## AgCu in R-3m, (11-20) surface, 8.3 Å film
r²SCAN results
work function: 4.2 eV

## Si₅C(100) surface in Imm2, no. 44, 5.3 Å film
GGA-PBEsol results
work function: 5.1 eV

## PtCoFe₂(010) surface in Immm, no. 71, 4.3 Å film
r²SCAN results
work function: 5.0 eV

## 1T-PtTe₂(112̄0) surface, 4.1 Å film
GGA-PBEsol results
work function: 4.2 eV
experimental value: PtTe2 (1T, P-3m1): work function 4.65 eV (single crystal, (001) face, ultraviolet photoelectron spectroscopy)